DFT results

compound, symmetry, system, theory, remark, result, observed
TaNb3P4, Pm, -, MACE-MPA-0 (machine-learned potential), -, bulk modulus 73 GPa, -
N₂TiW, "R3̄m, No. 166", -, DFT (PBE), -, mean density of states in a window of roughly ±0.2 eV centred on EF 0.544 states/eV per atom; Fermi-surface average of vF 5.825 10⁵ m/s, -
ordered Hf₀.₇₅Ti₀.₂₅Se₂, "C2/m, No. 12", -, TPSS, doubtful: it includes the strain energy of another functional's geometry, ΔEf -1.2 eV/atom, -
AlB₄N₄P, "R3m, No. 160", -, PET-OMat-S (machine-learned potential), -, isotropic shear modulus μ (Hill approximation) 165.5 GPa; aggregate Young's modulus Y (VRH) 405.6 GPa; elastic constant C11 440.2 GPa; elastic constant C12 134.8 GPa; elastic constant C13 109.1 GPa; elastic constant C33 653.4 GPa, -
ordered AgIn₀.₅Ga₀.₅Te₂, "Fmm2, No. 42", +1.2% uniaxial strain along [010], DFT-LDA, -, V/N 31 Å³/atom, -
CoNi2Si6, Immm, +1.5% biaxial strain in the (001) plane, DFT (PBEsol), -, mean density of states in a window of roughly ±0.2 eV centred on EF 0.161 states/eV per atom; E(ε) − E(0) 5.812 meV/atom; mean in-plane stress (negative in compression) 4.838 GPa, -
In3GaAlSb5, Cm, -, PET-OMat-S+D3(BJ) (machine-learned potential), -, V/N 32 Å³/atom, -
ordered In₀.₇₅Ga₀.₂₅Te₀.₅Se₀.₅, -, "atomically thin sheet, +1% uniaxial strain in its plane, at right angles to a shortest lattice vector", DFT (PBEsol), doubtful, electron affinity χ 4.4 eV, -
Ge₃SSeTe, "P3m1, No. 156", -, LDA+SOC, doubtful: the gap is so narrow that the bands may be inverted, electron effective mass m* 0.09 m_0, -
c-boron nitride, -, +3% biaxial strain in the (111) plane, GW (G0W0@PBE), -, calculated min. direct gap 10.37 eV, "BN (hexagonal (layered), P63/mmc): smallest direct gap 6.42 eV (film, 300 K, photocurrent excitation spectroscopy)"
KLiNb2O6, R3m, -1.6% biaxial strain in the (0001) plane, DFT (r2SCAN), -, electron effective mass m* 2.04 m_0, -
ordered KTa₀.₅Nb₀.₅O₃, "P4/mmm, No. 123", -1% biaxial strain in the (001) plane, DFT (PBEsol), -, lattice strain Δd/d0 of the (001) planes 0.378 %, -